Cd2AgZn (space group P4mm), on the lattice of Au2AgZn; AM05; calculated band gap: 0.0 eV
MgAs<sub>2</sub>O<sub>6</sub> (space group C2/m); hybrid DFT (HSE06); calculated band gap: 4.6 eV
hafnium tantalum boride (HfTaB<sub>2</sub>) (space group Amm2); hybrid DFT (HSE06); calculated band gap: 0.0 eV
TiTa4 (space group R-3m), -1.2% biaxial strain in the (0001) plane; hybrid DFT (HSE06); calculated band gap: 0.0 eV
Rb<sub>2</sub>CdF<sub>2</sub>Br<sub>2</sub> (space group I4/mmm); B3LYP+SOC; calculated band gap: 4.5 eV
hafnium titanium aluminum carbide (HfTi<sub>2</sub>AlC<sub>4</sub>) (space group Pmmm); hybrid DFT (HSE06); calculated band gap: 0.0 eV
intermetallic Ti<sub>3</sub>ZnAlIn (space group I4/mmm); hybrid DFT (HSE06); calculated band gap: 0.0 eV
B2 VRu (space group Pm-3m), under uniaxial strain of +4.5% in the [111] direction, other dimensions fixed; HISS; calculated band gap: 0.0 eV; vs measured: unstrained VRu (CsCl type, Pm-3m): band gap 0 eV (a metal, no gap)
SnGeSi (space group P3m1), under biaxial strain of -2% in the (0001) plane; hybrid DFT (HSE06); calculated band gap: 0.3 eV
BAl6P6As (space group R3m); hybrid DFT (HSE06); calculated band gap: 1.4 eV
HfTi2Te6 (space group P-31m), -3% biaxial strain in the (0001) plane; rev-vdW-DF2; calculated band gap: 0.0 eV
niobium titanium germanide (NbTiGe<sub>2</sub>) (space group P2/m); hybrid DFT (HSE06); calculated band gap: 0.0 eV
scandium indium gallium nitride (ScInGaN<sub>3</sub>) (space group P3m1), under an applied pressure of 6 GPa; QSGW; calculated band gap: 3.3 eV
Mg2SnTe2Se2 (space group P2), at 6 GPa; mBJ; calculated band gap: 0.5 eV
sodium indium oxide (NaInO<sub>2</sub>) (space group I-42d); hybrid DFT (HSE06); calculated band gap: 2.9 eV; vs measured: NaInO2 (R-3m): band gap 3.85 eV (powder, diffuse reflectance)
TeO3 (space group R-3c), +1.6% uniaxial strain along [0001], other dimensions held; hybrid DFT (HSE06); calculated band gap: 2.7 eV; vs measured: unstrained TeO3 (VF3-type rhombohedral (phase I, beta-TeO3), R-3c): band gap 3.25 eV (powder)